Computed values

- LiZn2ScSe4 in I-42m: r²SCAN theoretical smallest direct gap 2.618 eV
- monoclinic Ti2RuMoC4 in #10: r²SCAN density 7.037 g/cm³, mean distance to the nearest neighbour 2.137 Å, lattice constant a 5.220 Å, lattice constant b 3.111 Å, lattice constant c 5.260 Å, β of the conventional cell 109.7 °
- tetragonal Fr2AgBiBr2Cl4 in #139: TM theoretical band gap 1.66 eV
- Al2NP in Pmc21: mBJ hole mass (harmonic mean over directions) 0.510 m_e
- triclinic RbAuSeSO8 in #1: GGA-PBEsol static dielectric constant 7.2
- orthorhombic V5In in #65: r²SCAN density 7.062 g/cm³, mean distance to the nearest neighbour 2.508 Å, lattice constant a 4.460 Å, lattice constant b 12.49 Å, lattice constant c 3.119 Å, mean distance from the In site to its 14 nearest neighbours 2.888 Å
- Rh2CuAl in Fm-3m: PBEsol+DMFT largest lasting moment of a d shell in the paramagnet 0.104 μB, largest instantaneous moment of a d shell 1.148 μB, mass enhancement of the quasiparticles 1.150
- monoclinic In2STe2 in #9: GGA-PBEsol (remark: doubtful) static dielectric constant 15.0
- tetragonal Ga2SiS in #122: r²SCAN highest zone-centre vibration of the computed cell 412.2 cm⁻¹
- cubic MgSnNi2 in #225: SCAN volume 14.0 Å³ per atom [measured: volume = 14.17 Å³/atom (diffraction)]
- tetragonal NiAu3 in #123, under biaxial strain of -3% in the (001) plane: r²SCAN density of states within about 0.2 eV of the Fermi level 0.593 states/eV per atom, mean Fermi velocity 5.279 10⁵ m/s, energy relative to the unstrained cell 5.873 meV/atom, mean in-plane stress, positive in tension -1.761 GPa
- RhLiCu4 in F-43m: HISS bulk modulus 114 GPa